{"formula": "TaSiCSn", "sg": "#156", "xc": "r²SCAN", "average volume per atom [Å³/atom]": 17.0}
{"formula": "HfCo6Ge6", "sg": "#191", "case": "uniaxial strain ε = -1% along [11-20]", "xc": "GGA-PBEsol", "average volume per atom [Å³/atom]": 12.6}
{"formula": "Al2InN3", "sg": "P-3m1", "case": "+1% biaxial strain in the (0001) plane", "xc": "PET-OMat-S (machine-learned potential)", "average volume per atom [Å³/atom]": 10.1}
{"formula": "tungsten trioxide (WO3)", "sg": "#221", "case": "+1.6% equibiaxial strain in (001)", "xc": "GGA-PBEsol", "average volume per atom [Å³/atom]": 14.2, "expt.": "unstrained WO3 (P21/c): volume = 13.22 Å³/atom (diffraction)"}
{"formula": "In3Li5O4", "sg": "P2", "xc": "r²SCAN", "average volume per atom [Å³/atom]": 15.6}
{"formula": "ordered InSe0.5S0.5", "sg": "#164", "xc": "r2SCAN+rVV10", "average volume per atom [Å³/atom]": 27.9}
{"formula": "ordered LiTa0.5Nb0.5O3", "sg": "#12", "xc": "MACE-MPA-0 (machine-learned potential)", "average volume per atom [Å³/atom]": 12.6}
{"formula": "ordered Hf0.5Ti0.5Ge", "sg": "#51", "xc": "LDA", "average volume per atom [Å³/atom]": 16.6}
{"formula": "NaCl-type zinc sulfide", "xc": "PET-OMAD-S (machine-learned potential)", "average volume per atom [Å³/atom]": 15.8, "expt.": "ZnS (8-layer polytype, P63mc): volume = 19.71 Å³/atom (diffraction)"}
{"formula": "HfPdSi", "sg": "#62", "xc": "PET-MAD-S 1.6+D3(BJ) (machine-learned potential)", "average volume per atom [Å³/atom]": 15.8, "expt.": "volume = 16.05 Å³/atom (diffraction)"}
{"formula": "ordered Sn0.25Si0.75C", "sg": "#215", "case": "at 4 GPa", "xc": "GGA-PBEsol", "average volume per atom [Å³/atom]": 11.3}
{"formula": "rock-salt silver chloride", "case": "+1% equibiaxial strain in (001)", "xc": "r2SCAN+D3(BJ)", "average volume per atom [Å³/atom]": 21.0, "expt.": "unstrained AgCl (Fm-3m): volume = 21.33 Å³/atom (diffraction)"}
{"formula": "zinc silicon nitride (ZnSiN2)", "sg": "#160", "case": "-0.8% equibiaxial strain in (0001)", "xc": "PET-MAD-S 1.6+D3(BJ) (machine-learned potential)", "average volume per atom [Å³/atom]": 10.2}
{"formula": "C40 NbSi2", "sg": "P6422", "xc": "GGA-PBEsol", "average volume per atom [Å³/atom]": 14.4, "expt.": "volume = 14.60 Å³/atom (diffraction)"}
{"formula": "CuCo2Ni", "sg": "#123", "xc": "MACE-MPA-0 (machine-learned potential)", "average volume per atom [Å³/atom]": 11.2}
{"formula": "WMoTe4", "sg": "P-6m2", "case": "at 2 GPa", "xc": "rev-vdW-DF2", "average volume per atom [Å³/atom]": 24.5}
{"formula": "cubic perovskite lanthanum aluminate", "case": "-1% equibiaxial strain in (001)", "xc": "PET-OMat-S (machine-learned potential)", "average volume per atom [Å³/atom]": 10.9, "expt.": "unstrained LaAlO3 (Pm-3m): volume = 11.08 Å³/atom (diffraction)"}
{"formula": "GeSc2Se2Te2", "sg": "#119", "case": "-2.4% equibiaxial strain in (001)", "xc": "LDA", "average volume per atom [Å³/atom]": 23.6}
{"formula": "rutile MoO2", "sg": "P42/mnm", "xc": "LDA", "average volume per atom [Å³/atom]": 10.6, "expt.": "volume = 11.02 Å³/atom (diffraction)"}
{"formula": "LaNi2Sn2", "sg": "#139", "case": "at 8 GPa", "xc": "r²SCAN", "average volume per atom [Å³/atom]": 19.4}
{"formula": "HgGeSe2", "sg": "#31", "case": "+1.2% equibiaxial strain in (001)", "xc": "GGA-PBE", "remark": "doubtful: it relaxed to a cell whose proportions differ from the given one's by over 8%", "average volume per atom [Å³/atom]": 26.9}
{"formula": "WReS4", "sg": "#187", "xc": "PBE+rVV10L", "average volume per atom [Å³/atom]": 18.1}
{"formula": "HfTiO4", "sg": "P4/nbm", "case": "-1.6% biaxial strain in the (001) plane", "xc": "SevenNet-0 (machine-learned potential)", "average volume per atom [Å³/atom]": 10.3}
{"formula": "CoSnF6", "sg": "#225", "xc": "PET-OMat-S (machine-learned potential)", "average volume per atom [Å³/atom]": 16.5, "expt.": "CoSnF6 (R-3): volume = 13.65 Å³/atom (diffraction)"}
{"formula": "BiMn2SbO6", "sg": "Cmcm", "xc": "PBE+U", "average volume per atom [Å³/atom]": 16.1}
{"formula": "W3N8", "sg": "#65", "case": "+1% equibiaxial strain in (100)", "xc": "GGA-PBE", "average volume per atom [Å³/atom]": 12.5}
{"formula": "GaAl2As3", "sg": "P3m1", "case": "+1.6% uniaxial strain along [1-100]", "xc": "MS2", "average volume per atom [Å³/atom]": 23.2}
{"formula": "cubic PbHfO3", "sg": "Pm-3m", "xc": "revPBE", "average volume per atom [Å³/atom]": 14.7, "expt.": "PbHfO3 (Pbam): volume = 13.97 Å³/atom (diffraction)"}
{"formula": "Ti2PtNiSi4", "sg": "#6", "case": "-0.8% equibiaxial strain in (001)", "xc": "GGA-PBE", "average volume per atom [Å³/atom]": 14.8}
{"formula": "ordered AlTe0.25Se0.5S0.25", "sg": "#156", "case": "+1.5% equibiaxial strain in (0001)", "xc": "PBE+D2", "average volume per atom [Å³/atom]": 25.7}
{"formula": "CoV2", "sg": "Fm-3m", "xc": "RPBE", "average volume per atom [Å³/atom]": 14.6}
{"formula": "rock-salt cesium fluoride", "xc": "GGA-PBE", "average volume per atom [Å³/atom]": 28.6, "expt.": "volume = 27.11 Å³/atom (diffraction)"}